First-principles data

formula & space group & case & theory & remark & result & measured \\
\hline
TlSe-type KInS2 & I4/mcm & Hg substituting for In, 1 in 8 & PBEsol & - & theoretical widest gap near the Fermi level 2.022 eV; theoretical gap between filled and empty levels 0.000 eV & - \\
ordered Ge0.25Si0.75 & Pm & Sb at the Ge position (SbGe) (next to 3 Ge and 1 Si), 1 in 8 & MS2 & - & theoretical widest gap near the Fermi level 0.495 eV; theoretical gap between filled and empty levels 0.000 eV & - \\
ordered Mg0.25Cd0.5Zn0.25Se & P-42m & neutral missing Zn atom (VZn), 32-atom cell & HSE06 & - & theoretical widest gap near the Fermi level 2.114 eV; theoretical gap between filled and empty levels 0.000 eV & - \\
magnesium germanium phosphide (MgGeP2) & I-42d & - & B3PW91 & - & theoretical widest gap near the Fermi level 2.548 eV; theoretical gap between filled and empty levels 2.548 eV & MgGeP2 (sphalerite, F-43m): band gap = 2.0 eV \\
HP2-silicon disulfide & - & C at the S position (CS) (site 3 of 6), 1 in 24 & PBEsol & - & theoretical widest gap near the Fermi level 1.326 eV; theoretical gap between filled and empty levels 1.326 eV & - \\
SrH4O2Cl2 & C2/c & Se substituting for Cl, 1 in 8 & RS-DDH & doubtful & theoretical widest gap near the Fermi level 3.505 eV & - \\
ε-iron monosilicide & - & - & PBE0 & - & theoretical widest gap near the Fermi level 2.262 eV; theoretical gap between filled and empty levels 2.262 eV & band gap = 0.07 eV (cubic B20, single crystal, infrared reflectivity) \\
La3NbO7 & Pnma & - & LDA & - & theoretical widest gap near the Fermi level 2.974 eV; theoretical gap between filled and empty levels 2.974 eV & La3NbO7 (phase not stated): band gap = 3.9 eV (powder) \\